Simulation summary

HgCdCe2O6 (R32), +1.2% biaxial strain in the (11-20) plane | PBEsol | atomic volume: 15 Å^3/atom
In (indium metal) (Pm-3m) | PBEsol | atomic volume: 27 Å^3/atom; vs expt.: In (I4/mmm): volume = 26.14 Å³/atom (diffraction)
ζ′-SnAu5, +1.5% biaxial strain in the (0001) plane | PBEsol (remark: doubtful: the k-mesh, or the interpolation on it, may be too coarse) | atomic volume: 18 Å^3/atom; vs expt.: unstrained SnAu5 (R32): volume = 17.88 Å³/atom (diffraction)
MgCo6Ge3Si3 (P-6m2) | PBE | atomic volume: 13 Å^3/atom
SiSe2 (silicon(IV) selenide) (P3_121), -1% biaxial strain in the (0001) plane | PET-OMat-S+D3(BJ) (machine-learned potential) | atomic volume: 24 Å^3/atom; vs expt.: unstrained SiSe2 (Ibam): volume = 28.28 Å³/atom (diffraction)
W3MoS7Se (P3m1) | GFN1-xTB (tight binding) | atomic volume: 17 Å^3/atom
1T-titanium(IV) telluride | rev-vdW-DF2 | atomic volume: 26 Å^3/atom; vs expt.: volume = 26.76 Å³/atom (diffraction)
NbLiSe3 (C2/c) | PET-MAD-S 1.6 (machine-learned potential) | atomic volume: 22 Å^3/atom
AuInP2 (P-4m2) | PBE | atomic volume: 23 Å^3/atom
germanium-I | LDA | atomic volume: 23 Å^3/atom; vs expt.: volume = 22.63 Å³/atom (diffraction)
rhombohedral barium metatitanate, +1.6% biaxial strain in the (10-10) plane | RPBE | atomic volume: 14 Å^3/atom; vs expt.: unstrained BaTiO3 (R3m): volume = 12.84 Å³/atom (diffraction)
anatase TiO2 (I41/amd), +1% uniaxial strain along [110] | GFN1-xTB (tight binding) | atomic volume: 10 Å^3/atom; vs expt.: unstrained TiO2 (I41/amd): volume = 11.36 Å³/atom (diffraction)